With PET-OMat-S (machine-learned potential), we obtain for Al6AsSb5 in #25 a ΔE_f of -0.19 eV atom⁻¹.
With MS-B86bl, we obtain for the Sc-Rh-Zn-In compound Sc2Rh4ZnIn in #166 (remark: doubtful: it includes the strain energy of another functional's geometry) a ΔE_f of -0.80 eV atom⁻¹.
Calculations on the Ta-Rh-Ni compound Ta4RhNi in #97 with MACE-MPA-0 (machine-learned potential) yield a ΔE_f of -0.25 eV atom⁻¹.
With DFT-PBEsol, we obtain for Lu4ZrSn3O14 (lutetium zirconium tin oxide) in #166 a ΔE_f of -2.85 eV atom⁻¹.
With DFT-PBEsol, we obtain for RbK2P (rubidium potassium phosphide) in #123 (P4/mmm order with 67% unlike pairs) a ΔE_f of 0.03 eV atom⁻¹.
Calculations on AlIn2N2As in #156 with DFT-PBEsol yield a ΔE_f of -0.17 eV atom⁻¹.
With OFR2, we obtain for Mo4C3 in R-3m a ΔE_f of -0.03 eV atom⁻¹.
Calculations on KCu2PSe4 in I222 with rSCAN (remark: doubtful: it includes the strain energy of another functional's geometry) yield a ΔE_f of -0.43 eV atom⁻¹.
Calculations on Y2Cu2Ge (yttrium copper germanide) in #65 with DFT-PBEsol yield a ΔE_f of -0.49 eV atom⁻¹.
With r²SCAN+rVV10, we obtain for ZrNiPdSi2 (zirconium nickel palladium silicide) in #119 a ΔE_f of -0.81 eV atom⁻¹.
Calculations on Ir3RuSe8 (iridium ruthenium selenide) in #148 with DFT-r2SCAN yield a ΔE_f of -0.35 eV atom⁻¹.
Calculations on the Ru-Pt-Ni-Al compound RuPtNi3Al5 in #99 with DFT-r2SCAN yield a ΔE_f of -0.78 eV atom⁻¹.
Calculations on Si2Te5 in C2/m with DFT-PBEsol (remark: doubtful: it relaxed to a cell whose proportions differ from the given one's by over 8%) yield a ΔE_f of 0.10 eV atom⁻¹.
Calculations on LiGeBiSe3 in P3m1 with MS2 yield a ΔE_f of -0.54 eV atom⁻¹.
With DFT-PBEsol, we obtain for ordered ScTe0.5S0.5 in #160 a ΔE_f of -1.63 eV atom⁻¹.
Calculations on PbGe4O9 (lead tetragermanate) in #5 with DFT-PBEsol yield a ΔE_f of -1.64 eV atom⁻¹.
Calculations on In2GaAlSb2As2 in Cm with LAK (remark: doubtful: it includes the strain energy of another functional's geometry) yield a ΔE_f of -0.34 eV atom⁻¹.
With OFR2, we obtain for In2ZnPdIr2Zr3 in #38 (remark: doubtful: it includes the strain energy of another functional's geometry) a ΔE_f of -0.72 eV atom⁻¹.
Calculations on MgHg2Te3 in P-3m1 with LAK (remark: doubtful: it includes the strain energy of another functional's geometry) yield a ΔE_f of -0.06 eV atom⁻¹.
With rVV10, we obtain for C4H5NO4S in #2 a ΔE_f of -0.53 eV atom⁻¹.
Calculations on Ag2CdSnSe4 (silver cadmium tin selenide) in #40 with SCAN+rVV10 (remark: doubtful: it includes the strain energy of another functional's geometry) yield a ΔE_f of -0.24 eV atom⁻¹. As measured, Ag2CdSnSe4 (orthorhombic, Cmc21) has a formation enthalpy of -300.8 kJ/mol, or -0.3897 eV/atom (298 K, EMF).
With RPA@r²SCAN, we obtain for SnSe (tin selenide) in #186 (remark: doubtful: it includes the strain energy of another functional's geometry) a ΔE_f of -0.23 eV atom⁻¹. In the lab, SnSe (Pnma) shows a formation enthalpy of -91 kJ/mol (298 K, thermochemical tables).
Calculations on Ba3Zn2Sn4 in C2/m with DFT-HSE06 yield a ΔE_f of -0.62 eV atom⁻¹.
Calculations on the Co-Pt-Al compound Co2PtAl4 in #160 (R3m order with 75% unlike pairs) with DFT-PBEsol yield a ΔE_f of -0.67 eV atom⁻¹.